First-principles data

With LDA, we obtain for PbCd2Se3 [Imm2] a calculated energy gap of 1.31 eV.
With r2SCAN+D3(BJ), we obtain for NbWIr6 [P-6m2] a V/N of 14.5 A^3/atom.
Calculations on Y3AsTe2 [P-3m1] with r2SCAN+SOC yield a near-Fermi-level density of states (DOS, window half-width ≈ 0.2 eV) of 0.445 states/eV per atom.
With GGA-PBEsol, we obtain for YTeF [Cmcm] a transverse wave speed cT in a polycrystalline solid of 2.099 km/s and a Debye temperature (elastic) of 241.5 K.
Calculations on RuCoAl [Cmcm] (+1.6% biaxial strain in the (001) plane) with GGA-PBEsol yield a near-Fermi-level density of states (DOS, window half-width ≈ 0.2 eV) of 0.904 states/eV per atom, a spin polarization near the Fermi level of -19.18 %, a largest local magnetic moment (spin contribution) of 1.613 Bohr magnetons, a ΔE vs. the undeformed cell of 7.734 meV/atom and a ⟨σ∥⟩ (tension positive) of 5.966 GPa.
Calculations on Cs2PbCl4Br2 [I4/mmm] with PET-MAD-S 1.6 (machine-learned potential) yield a polycrystalline shear modulus in the Voigt-Reuss-Hill approximation of 6.26 GPa, a Young's modulus (Voigt–Reuss–Hill average) of 15.96 GPa, an elastic constant C11 of 19.30 GPa, an elastic constant C12 of 5.88 GPa, an elastic constant C13 of 9.41 GPa and an elastic constant C33 of 17.97 GPa.
As measured, unstrained Pd (Fm-3m) has a volume of 14.71 Å³/atom (diffraction). With LAK, we obtain for dhcp palladium [P63/mmc] (+1.6% strain applied along the [11-20] axis) a V/N of 16.4 A^3/atom.
With PET-OMat-S (machine-learned potential), we obtain for NaAgZnS2 [P3m1] (remark: without LO-TO splitting) a highest phonon wavenumber at q = 0 (without LO–TO splitting) of 254 1/cm.
Experimentally, unstrained CdSe (α, P63mc) has a band gap of 1.74 eV (298 K). Calculations on wurtzite cadmium(II) selenide [P63mc] (-2.25% strain applied along the [11-20] axis) with HSE06 yield a calculated lowest direct bandgap of 1.486 eV.
With PET-MAD-S 1.6+D3(BJ) (machine-learned potential), we obtain for FrLiMgTeSe [C2221] a V/N of 31.3 A^3/atom.
Calculations on BaGaNbO5 [C2/c] with r²SCAN yield a mean electronic dielectric constant ε∞ of 4.308 and an orientationally averaged refractive index in the long-wavelength limit of 2.075.
Calculations on Ca2AuPd [Fm-3m] with HSE06 yield an enthalpy of formation of -0.74 eV/atom.